Simulation summary

Within DFT-PBEsol, Ta2TcRhAs2 [P21/m] is found to have a calculated density of 13.01 g/cm³ and a density of states at the Fermi energy of 0.37 per eV per atom. VAu4 [I4/m] was studied in DFT-r2SCAN, where its calculated density equals 16.35 g/cm³, its cohesion energy equals 3.76 eV per atom and its density of states at the Fermi energy equals 0.41 per eV per atom. Within DFT-r2SCAN, HfZrGa3Bi [Cmcm] is found to have an average volume per atom of 20 Å³/atom. Ac2AsO2 [Cmce, no. 64] was studied in DFT-PBEsol, where its average volume per atom equals 24 Å³/atom. A (001)-oriented surface of Pt6Pb2P [I4/mmm, no. 139] was studied in PET-MAD, on a structure that it relaxed and DFT didn't, where its ΔE_ads of C* (MLFF energy, MLFF-optimised geometry) equals 3.53 eV, its CH3 adsorption energy from relaxation with a machine-learned potential equals 0.68 eV and its carbon adsorption energy minus CH3 adsorption energy, relaxed and evaluated with a machine-learning interatomic potential equals 2.85 eV. AcCuSn [P63/mmc, no. 194] was studied in DFT-r2SCAN, where its theoretical VBM–CBM gap equals 0.0 eV. Within DFT-r2SCAN, CaGe2O5 [Pbam] is found to have a calculated density of 5.08 g/cm³ and a cohesion energy of 5.29 eV per atom. In experiments on CaGe2O5 (phase not stated), the density is 4.86 g/cm³. Within DFT-r2SCAN, Rb4CdO3 [Cc, no. 9] is found to have a theoretical smallest valence-to-conduction band separation at the same k-point of 1.52 eV. Within r2SCAN, WS2 containing 10^20.6 Nb atoms/cm³, grown at 675 °C and anion richness 0.7 (0 = anion-poor, 1 = anion-rich) (remark: an upper limit) is found to have a log10 of the compensating charge density in e/cm³ of 12. A (11-21)-oriented surface of Pd9P [P-62m, no. 189] was studied in DFT-r2SCAN, where its surface energy equals 1.5 J m⁻². The (131) surface of LiSrPd4 [Cmmm] was studied in DFT (LDA), where its vacuum work function equals 4.2 eV. Within DFT-r2SCAN, NaMoO2(PO4) [Fddd] is found to have an average volume per atom of 15 Å³/atom. As measured, NaMoO2(PO4) (P21/c) has a volume of 12.76 Å³/atom (diffraction).